First-principles data

According to PBE0@PBE, a two-dimensional crystal of ZrNCl (uniaxial ΔL/L_0 = +1.5% along the in-plane direction orthogonal to a shortest lattice vector) has a calculated band gap of 3.8 eV.

According to GGA-PBE, Sc3GaN4 (R-3m, no. 166) has a calculated band gap of 0.5 eV.

According to GGA-PBEsol, a two-dimensional crystal of WMoSeTe3 (remark: doubtful) has an electron affinity of 3.9 eV.

According to GGA-PBEsol, Mo3Ag (Pm-3m, no. 221) (remark: without LO-TO splitting) has a top optical phonon of 236 cm⁻¹.

According to GGA-PBE, Mg2SnGeN4 (Pc, no. 7) (remark: doubtful: it includes the strain energy of another functional's geometry) has an energy of formation of -0.4 eV per atom.

At the LDA level, paraelectric LiNbO3 (R-3c, no. 167) (external pressure of 1.5 GPa) shows a calculated band gap of 2.5 eV. Experimentally, LiNbO3 (trigonal, R3c) at ambient pressure has a band gap of 4.2 eV (single crystal).

At the MACE-MPA-0 (machine-learned potential) level, CoFe2 (Fmmm, no. 69) (biaxially strained by -1% in the (001) plane) shows a volume of 12 Å³ per atom.

According to r²SCAN, Cu2PbGeS4 (I-4, no. 82) (biaxially strained by +2.4% in the (001) plane) has a calculated smallest direct gap of 1.117 eV. As measured, unstrained Cu2PbGeS4 (P31) has a smallest direct gap of 1.78 eV (powder, diffuse reflectance).

According to PBE+rVV10L, VTaSe4 (P-6m2, no. 187) (biaxially strained by -1.6% in the (0001) plane) has a density of states within about 0.2 eV of the Fermi level of 0.641 states/eV per atom, a spin polarisation near the Fermi level of -19.25 % and a largest spin moment on one atom of 0.812 μB.

At the GGA-PBE level, Mg2PBr (P3m1) (-1.2% biaxial strain in the (0001) plane) shows an energy relative to the unstrained cell of 2.436 meV/atom and a mean in-plane stress, positive in tension of -1.382 GPa.

At the r²SCAN level, SrCaGaNbO6 (I-4, no. 82) shows an energy of formation of -3.0 eV per atom.

According to GGA-PBE, a two-dimensional crystal of BiAsSe2Te has a calculated smallest direct gap of 1.244 eV.

According to r²SCAN, HfSi2N4 (R3m, no. 160) has a mean electronic relative permittivity of 6.580.

According to rev-vdW-DF2, C (Fmmm, no. 69) (-1% uniaxial strain parallel to [100]) (remark: without LO-TO splitting) has a top optical phonon of 1582 cm⁻¹. As measured, C (Fmmm) has a highest zone-centre phonon of 1584 cm⁻¹ (nanostructure, Raman).

According to RPBE+U, Sr2ZrTiO6 (P4/mcc) (remark: doubtful) has a hole mass (harmonic mean over directions) of 2.212 m_e.

At the PET-OMat-S+D3(BJ) (machine-learned potential) level, MgZnO2 (P4/mmm, no. 123) (biaxially strained by +1.5% in the (001) plane) shows a volume of 10 Å³ per atom.